Within r2SCAN+rVV10, CrZrTe4 [P2/m] (remark: the magnetic order is undecided) is found to have a maximum local moment m_max of 3.03 Bohr magnetons, a magnetization of 0.18 T, a spin polarization ratio at the Fermi energy (absolute value) of 39 % and a magnetic energy difference ΔE = E_other − E_FM (lowest-energy other order) of 3 meV per magnetic atom.

Within DFT-r2SCAN, Sr2Ag2NiO2Se2 [I4/mmm] is found to have a maximum local moment m_max of 1.52 Bohr magnetons, a magnetization of 0.00 T and a magnetic energy difference ΔE = E_other − E_FM (lowest-energy other order) of -101 meV per magnetic atom.

Li5Fe3Sb2O10 [P1] was studied in r2SCAN+U (remark: the magnetic order is undecided), where its maximum local moment m_max equals 3.42 Bohr magnetons, its magnetization equals 0.23 T and its magnetic energy difference ΔE = E_other − E_FM (lowest-energy other order) equals -17 meV per magnetic atom.

Within r2SCAN+U, Bi2NiTcO6 [C2/c] (remark: the magnetic order is undecided) is found to have a maximum local moment m_max of 1.69 Bohr magnetons, a magnetization of 0.09 T and a magnetic energy difference ΔE = E_other − E_FM (lowest-energy other order) of -19 meV per magnetic atom.

B20 manganese silicide [P213] was studied in r2SCAN+rVV10, where its maximum local moment m_max equals 2.18 Bohr magnetons, its magnetization equals 1.00 T, its spin polarization ratio at the Fermi energy (absolute value) equals 68 % and its magnetic energy difference ΔE = E_other − E_FM (lowest-energy other order) equals 59 meV per magnetic atom. As measured, it has an ordered moment of 0.4 μB (cubic B20, for Mn, helimagnetic ordered state) and a saturation magnetisation of 0.188 T (field-induced saturation, low temperature).

LaCu2O4 [C2/c] was studied in r2SCAN+U (remark: the magnetic order is undecided), where its maximum local moment m_max equals 0.63 Bohr magnetons, its magnetization equals 0.14 T and its magnetic energy difference ΔE = E_other − E_FM (lowest-energy other order) equals 1 meV per magnetic atom.

NiGeF6 [R-3] was studied in r2SCAN+U, where its maximum local moment m_max equals 1.77 Bohr magnetons, its magnetization equals 0.00 T and its magnetic energy difference ΔE = E_other − E_FM (lowest-energy other order) equals -1 meV per magnetic atom.

La3GdO [Pm-3m] was studied in DFT-r2SCAN, where its maximum local moment m_max equals 7.86 Bohr magnetons, its magnetization equals 0.00 T, its spin polarization ratio at the Fermi energy (absolute value) equals 0.00 % and its magnetic energy difference ΔE = E_other − E_FM (lowest-energy other order) equals -133 meV per magnetic atom.

Within DFT-r2SCAN, Mn2Ni [Pnma] is found to have a maximum local moment m_max of 3.70 Bohr magnetons, a magnetization of 0.00 T, a spin polarization ratio at the Fermi energy (absolute value) of 0.00 % and a magnetic energy difference ΔE = E_other − E_FM (lowest-energy other order) of -59 meV per magnetic atom.

Ti3CBi [Pm-3m] was studied in r2SCAN+rVV10 (remark: the magnetic order is undecided), where its maximum local moment m_max equals 0.50 Bohr magnetons, its magnetization equals 0.36 T, its spin polarization ratio at the Fermi energy (absolute value) equals 35 % and its magnetic energy difference ΔE = E_other − E_FM (lowest-energy other order) equals 2 meV per magnetic atom.

Fe3ZnC [R-3m] was studied in DFT-r2SCAN, where its maximum local moment m_max equals 2.42 Bohr magnetons, its magnetization equals 0.00 T, its spin polarization ratio at the Fermi energy (absolute value) equals 0.00 % and its magnetic energy difference ΔE = E_other − E_FM (lowest-energy other order) equals -96 meV per magnetic atom.

Within DFT-r2SCAN, ε-iron monosilicide (remark: the magnetic order is undecided) is found to have a maximum local moment m_max of 1.50 Bohr magnetons, a magnetization of 0.00 T, a spin polarization ratio at the Fermi energy (absolute value) of 0.00 % and a magnetic energy difference ΔE = E_other − E_FM (lowest-energy other order) of -2 meV per magnetic atom. When FeSi (phase not stated) is measured, the saturation moment per atom is 0.1 μB (5 K, disordered alloy, per Fe atom, magnetisation measurements).

Within DFT-r2SCAN, Ba2CuIrO6 [I4/m] is found to have a maximum local moment m_max of 1.09 Bohr magnetons, a magnetization of 0.00 T and a magnetic energy difference ΔE = E_other − E_FM (lowest-energy other order) of -17 meV per magnetic atom.

Within r2SCAN+rVV10, KTi4Se8 [R-3m] is found to have a maximum local moment m_max of 0.17 Bohr magnetons, a magnetization of 0.02 T and a spin polarization ratio at the Fermi energy (absolute value) of 16 %.

Within r2SCAN+U, Cu5V2O10 [P-1] (remark: the magnetic order is undecided) is found to have a maximum local moment m_max of 0.70 Bohr magnetons, a magnetization of 0.00 T and a magnetic energy difference ΔE = E_other − E_FM (lowest-energy other order) of -19 meV per magnetic atom.

Within r2SCAN+U, Ho2NiMnO6 [P21/c] (remark: 4f moments left out) is found to have a maximum local moment m_max of 2.70 Bohr magnetons, a magnetization of 0.54 T and a magnetic energy difference ΔE = E_other − E_FM (lowest-energy other order) of 11 meV per magnetic atom.

KCrV2O7 [P2/c] was studied in r2SCAN+U (remark: the magnetic order is undecided), where its maximum local moment m_max equals 2.38 Bohr magnetons, its magnetization equals 0.26 T and its magnetic energy difference ΔE = E_other − E_FM (lowest-energy other order) equals 0.0 meV per magnetic atom.

Within r2SCAN+U, VP2O7 [C2/c] (remark: the magnetic order is undecided) is found to have a maximum local moment m_max of 0.72 Bohr magnetons, a magnetization of 0.00 T and a magnetic energy difference ΔE = E_other − E_FM (lowest-energy other order) of 0.0 meV per magnetic atom.

Within DFT-r2SCAN, AgFeV2O7 [P-1] is found to have a maximum local moment m_max of 3.85 Bohr magnetons, a magnetization of 0.00 T and a magnetic energy difference ΔE = E_other − E_FM (lowest-energy other order) of -12 meV per magnetic atom.

Within r2SCAN+U, CrVO3 [R3c] (remark: the magnetic order is undecided) is found to have a maximum local moment m_max of 2.39 Bohr magnetons, a magnetization of 0.00 T and a magnetic energy difference ΔE = E_other − E_FM (lowest-energy other order) of -29 meV per magnetic atom.

Within DFT-r2SCAN, Y16Mg3Ni4Al [R3m] (remark: the magnetic order is undecided) is found to have a maximum local moment m_max of 0.03 Bohr magnetons, a magnetization of 0.02 T and a spin polarization ratio at the Fermi energy (absolute value) of 8 %.

Within DFT-r2SCAN, InV2O5 [C2/c] is found to have a maximum local moment m_max of 1.13 Bohr magnetons, a magnetization of 0.39 T and a magnetic energy difference ΔE = E_other − E_FM (lowest-energy other order) of 15 meV per magnetic atom.

Within DFT-r2SCAN, Ti6Sn2N [P-3m1] (remark: the magnetic order is undecided) is found to have a maximum local moment m_max of 0.23 Bohr magnetons, a magnetization of 0.00 T, a spin polarization ratio at the Fermi energy (absolute value) of 0.00 % and a magnetic energy difference ΔE = E_other − E_FM (lowest-energy other order) of -3 meV per magnetic atom.

GaCrSbO6 [P42nm] was studied in r2SCAN+U (remark: the magnetic order is undecided), where its maximum local moment m_max equals 1.75 Bohr magnetons, its magnetization equals 0.00 T and its magnetic energy difference ΔE = E_other − E_FM (lowest-energy other order) equals 0.0 meV per magnetic atom.

Within r2SCAN+U, cobalt(II) antimonate [P42/mnm] is found to have a maximum local moment m_max of 2.61 Bohr magnetons, a magnetization of 0.00 T and a magnetic energy difference ΔE = E_other − E_FM (lowest-energy other order) of -4 meV per magnetic atom. Experiment gives CoSb2O6 (P42/mnm) an ordered moment of 3.3 μB (powder, for Co, neutron diffraction).

Within DFT-r2SCAN, Ba6IrPd2 [Pnnm] (remark: the magnetic order is undecided) is found to have a maximum local moment m_max of 0.01 Bohr magnetons, a magnetization of 0.01 T and a spin polarization ratio at the Fermi energy (absolute value) of 25 %.

Within DFT-r2SCAN, Rb2Ce3O6 [C2/m] (remark: the magnetic order is undecided) is found to have a maximum local moment m_max of 0.64 Bohr magnetons, a magnetization of 0.10 T, a spin polarization ratio at the Fermi energy (absolute value) of 100 % and a magnetic energy difference ΔE = E_other − E_FM (lowest-energy other order) of 0.0 meV per magnetic atom.

La3SnSi [Cmmm] was studied in r2SCAN+rVV10, where its maximum local moment m_max equals 0.12 Bohr magnetons, its magnetization equals 0.00 T, its spin polarization ratio at the Fermi energy (absolute value) equals 0.00 % and its magnetic energy difference ΔE = E_other − E_FM (lowest-energy other order) equals -40 meV per magnetic atom.

Within DFT-r2SCAN, Na2CuO2 [Immm] is found to have a maximum local moment m_max of 0.60 Bohr magnetons, a magnetization of 0.00 T and a magnetic energy difference ΔE = E_other − E_FM (lowest-energy other order) of -13 meV per magnetic atom.

BaBi3Fe3TiO12 [R3] was studied in r2SCAN+U, where its maximum local moment m_max equals 3.96 Bohr magnetons, its magnetization equals 0.00 T and its magnetic energy difference ΔE = E_other − E_FM (lowest-energy other order) equals -147 meV per magnetic atom.

Within DFT-r2SCAN, U2Fe3Si [P63/mmc] is found to have a maximum local moment m_max of 2.17 Bohr magnetons, a magnetization of 0.19 T and a spin polarization ratio at the Fermi energy (absolute value) of 48 %.

Within DFT-r2SCAN, CuMn2(PO4)3 [P-1] is found to have a maximum local moment m_max of 3.20 Bohr magnetons, a magnetization of 0.00 T and a magnetic energy difference ΔE = E_other − E_FM (lowest-energy other order) of -10 meV per magnetic atom.